First-principles data

## BaHfBi2O8 in C2/m
MACE-MPA-0 (machine-learned potential) results
formation energy from the elements: -1.88 eV per atom

## ordered Cs0.5Rb0.5S in Imm2
HSE results
calculated bandgap energy: 2.82 eV

## Al3Ga in Pm-3m
HSE results
electronic DOS in a window of about ±0.2 eV centered on the Fermi energy: 0.309 states/eV per atom
mean magnitude of the group velocity on the Fermi surface: 15.23 10⁵ m/s

## Sn6SiO8 in F-43m, at 7.5 GPa
r²SCAN+rVV10 results
calculated smallest direct gap: 1.314 eV

## ScAl4As5 in I-4
HSE results
calculated smallest direct gap: 2.510 eV

## ordered In0.5Al0.5Se in C2/m
PET-OMAD-S (machine-learned potential) results
polycrystalline shear modulus in the Voigt-Reuss-Hill approximation: 12.65 GPa
aggregate Young's modulus Y (VRH): 31.86 GPa
polycrystalline Poisson's ratio ν (Hill average): 0.259
polycrystalline longitudinal sound velocity: 2.973 km s⁻¹
v_t (polycrystal): 1.695 km s⁻¹
elastic Debye temperature θ_D: 184.1 K

## V3S2 in I4/mmm
vdW-DF-cx results
atomic volume: 14.2 Å³ per atom

## La2NiPtBi2 in P-4m2
DFT-LDA results
atomic volume: 25.2 Å³ per atom

## LaZnCu4 in F-43m
vdW-DF3-opt1 results
formation energy from the elements: -0.17 eV per atom

## Ti6ZnGa in Pm-3
SCAN results
electronic DOS in a window of about ±0.2 eV centered on the Fermi energy: 0.723 states/eV per atom

## Heusler Co2FeSn in Fm-3m
PET-OMat-S (machine-learned potential) results
atomic volume: 13.4 Å³ per atom

## NaNbO3 in P4mm
GGA-PBEsol results
remark: without LO-TO splitting
highest-frequency Γ mode without LO–TO splitting: 646 cm-1

## ZrHf2SSe5 in P3m1, -1.5% uniaxial strain along [11-20]
r²SCAN+rVV10 results
remark: without LO-TO splitting
highest-frequency Γ mode without LO–TO splitting: 324 cm-1

## NiAgAl2 in R3m
HSE results
electronic DOS in a window of about ±0.2 eV centered on the Fermi energy: 0.276 states/eV per atom
mean magnitude of the group velocity on the Fermi surface: 7.799 10⁵ m/s

## SiO2 in Ibam
DD-PBE0+SOC results
calculated bandgap energy: 10.25 eV
expt.: SiO2 (phase not stated): band gap = 9.0 eV (indirect)

## ordered Mg0.5Zn0.5O in P4/mmm
GGA-PBEsol results
calculated bandgap energy: 1.58 eV
expt.: Mg0.5Zn0.5O (alloy): band gap = 4.5 eV (film, metastable solid solution)

## B2NP in P3m1
GGA-PBEsol results
bulk elastic modulus: 221 GPa

## ordered W0.75Mo0.25C in P-6m2
PET-OMat-S (machine-learned potential) results
c44: 240.6 GPa
polycrystalline Poisson's ratio ν (Hill average): 0.219
polycrystalline longitudinal sound velocity: 7.193 km s⁻¹
v_t (polycrystal): 4.316 km s⁻¹
elastic Debye temperature θ_D: 648.5 K

## Ti3In3Al2 in P-62m
HSE results
atomic volume: 18.4 Å³ per atom

## WTiZrSnS8 in P-1
GGA-PBEsol results
atomic volume: 21.2 Å³ per atom

## IrPt4 in I4/m, +2% uniaxial strain along [110], other dimensions held
r²SCAN results
remark: without LO-TO splitting
highest-frequency Γ mode without LO–TO splitting: 168 cm-1

## KSnBr3 in R3c
r²SCAN results
mean high-frequency relative permittivity: 3.673
direction-averaged n(0): 1.916

## CaCu2Sn2 in C2/m, on the lattice of SrCu2Sn2
HSE results
lowest optical-branch frequency at the BZ center (negative for an imaginary mode): 90.30 cm-1

## TaTiCN in Pmn21
HSE results
electronic DOS in a window of about ±0.2 eV centered on the Fermi energy: 0.202 states/eV per atom

## NaAg3ZrSe4 in P-43m, -1% biaxial strain in the (111) plane
DFT-LDA results
atomic volume: 25.7 Å³ per atom

## AuIn2 in Fm-3m, -1.6% uniaxial strain along [111]
PET-OMAD-S (machine-learned potential) results
lowest optical-branch frequency at the BZ center (negative for an imaginary mode): 116.4 cm-1

## NiCuAl2 in I-4m2
rVV10 results
formation energy from the elements: -0.37 eV per atom

## KLiTlSb in R3m
r²SCAN-L results
average electron effective mass: 0.30 m_e

## CuAsS2 in Pnma
GGA-PBEsol results
atomic volume: 18.3 Å³ per atom

## tetragonal zircon BiVO4
PET-OMAD-S (machine-learned potential) results
remark: without LO-TO splitting
highest-frequency Γ mode without LO–TO splitting: 850 cm-1
expt.: highest zone-centre phonon = 858 cm⁻¹ (Raman)

## Mg6TiO8 in Fm-3m
rigid-ion Morse (force field) results
atomic volume: 10.3 Å³ per atom

## BaSr2CaTe4 in P2/m, -0.5% biaxial strain in the (100) plane
PET-OMAD-S+D3(BJ) (machine-learned potential) results
E_strained − E_unstrained: 0.304 meV/atom
average in-plane normal stress (+ tensile, − compressive): -0.283 GPa